Crystal & Symmetry & Case & Theory & Volume [Å³/atom] & experimental value \\
\hline
CaAgCuCl4 & P21/c & - & DFT-r2SCAN & 24 & - \\
Zn$_2$BeSe$_3$ & #36 & - & r²SCAN+rVV10 & 21 & - \\
magnesium metaborate & #15 & - & DFT-r2SCAN & 9 & - \\
Mn$_3$PdP$_4$ & #11 & - & DFT-r2SCAN & 13 & - \\
MgNiAl$_5$ & #51 & - & DFT-r2SCAN & 16 & - \\
Ni$_3$HfO$_5$ & #51 & - & r²SCAN+U & 11 & - \\
YScTiO$_5$ & #55 & - & DFT-r2SCAN & 12 & - \\
Sc$_5$Ni$_2$Bi & #140 & spin-unpolarized & DFT-r2SCAN & 20 & - \\
ScGa$_3$O$_3$ & #12 & - & DFT-r2SCAN & 14 & - \\
zirconium(IV) carbonate & #2 & - & r²SCAN+rVV10 & 12 & - \\
CaGa$_2$P$_2$ & #194 & - & DFT-r2SCAN & 21 & - \\
Dy$_2$MgS$_4$ & #36 & - & DFT-PBEsol & 21 & - \\
LiCaFeN$_2$ & #14 & - & DFT-r2SCAN & 11 & - \\
NbMn$_6$Al$_6$Si$_8$ & #139 & - & DFT-r2SCAN & 12 & - \\
VPdSb$_2$ & #164 & - & r²SCAN+rVV10 & 21 & - \\
KMnGa$_3$ & #221 & - & DFT-r2SCAN & 21 & - \\
Y2O3 & R-3c & no spin & DFT-r2SCAN & 15 & Y2O3 (Ia-3): volume = 14.89 Å³/atom (diffraction) \\
BiCu4O4 & I4/mmm & - & r²SCAN+rVV10 & 12 & - \\
lanthanum dialuminide & #191 & - & DFT-r2SCAN & 26 & - \\
Ti$_2$SnO$_4$ & #51 & - & r²SCAN+U+rVV10 & 13 & - \\
CrGe$_2$O$_6$ & #43 & - & r²SCAN+U & 9 & - \\
MgTa & #129 & - & DFT-r2SCAN & 20 & - \\
Li$_2$V$_2$P$_6$O$_{18}$·14H$_2$O & #1 & - & r²SCAN+U & 9 & - \\
Co$_3$NiSn$_2$ & #164 & - & DFT-r2SCAN & 14 & - \\
CeYO3 & Pnma & - & DFT-r2SCAN & 15 & - \\
RuIrO$_5$ & #14 & - & r²SCAN+rVV10 & 11 & - \\
AgTaSb$_2$Te$_6$ & #2 & spin-unpolarized & r²SCAN+rVV10 & 29 & - \\
ScHgAl & #216 & - & SCAN & 22 & - \\
TlAuSe & #51 & - & DFT-r2SCAN & 29 & - \\
Rb$_2$ScSbSe$_4$ & #166 & - & vdW-DF3-opt2 & 29 & - \\
MgSc$_2$ZrO$_6$ & #146 & - & DFT-r2SCAN & 12 & - \\
Bi$_2$MnHfS$_6$ & #60 & - & r²SCAN+rVV10 & 22 & - \\